DFT results

PET-OMat-S (machine-learned potential) gives In3AlNP3 (space group Cm) (remark: without LO-TO splitting) a top optical phonon of 464 cm⁻¹.
Experiment gives CsCd4As3 (P4/mmm) a = 4.499, c = 10.787 Å (200 K, diffraction). DFT (r2SCAN) predicts that CsCd4As3 (space group P4/mmm) has a density of 5.964 g/cm³, a mean distance to the nearest neighbour of 2.880 Å, a lattice constant a of 4.536 Å, a lattice constant c of 10.93 Å and a mean distance from the Cd site to its 9 nearest neighbours of 3.061 Å.
MACE-MPA-0 (machine-learned potential) gives CuO (copper(II) oxide) (space group P42/mmc) (same cell size and shape as AgO) a lowest optical phonon at the zone centre (negative if imaginary) of 108.6 cm⁻¹.
hybrid DFT (HSE06) gives Ba2AuAs (space group R-3m) (remark: doubtful: it includes the strain energy of another functional's geometry) an energy of formation of -1.0 eV per atom.
r2SCAN+SOC predicts that Hf4Al2SiGe3 (space group Cm) has a volume of 17 Å³ per atom.
SevenNet-0 (machine-learned potential) gives Ti2VAu (space group P4/mmm) an elastic constant C44 of 40.71 GPa, a Poisson's ratio (Hill average) of 0.383, a longitudinal speed of sound in a polycrystal of 4.351 km/s, a transverse speed of sound in a polycrystal of 1.898 km/s and an elastic Debye temperature of 252.2 K.
SCAN+rVV10 predicts that FeNi3Al4 (space group P4/mmm) has a volume of 11 Å³ per atom.
PET-OMAD-S (machine-learned potential) gives MgSn2S2Se (space group I4/mmm) (remark: doubtful: the cell is unstable against strain in DFT) an elastic constant C11 of 91.99 GPa, an elastic constant C12 of 55.88 GPa, an elastic constant C13 of 21.75 GPa, an elastic constant C33 of 97.44 GPa and an elastic constant C44 of -31.88 GPa.